compound; space group; system; method; result; measured
KBiTi2O6; Amm2, No. 38; -; DFT (PBE); hole effective mass mh* harmonically averaged over directions 1.605 m_0; -
rutile titanium(IV) oxide; P42/mnm, No. 136; biaxial ε∥ = -2%, (001) plane; GFN1-xTB (tight binding); volume 9.0 A^3/atom; unstrained TiO2 (P42/mnm): volume 10.38 Å³/atom (diffraction)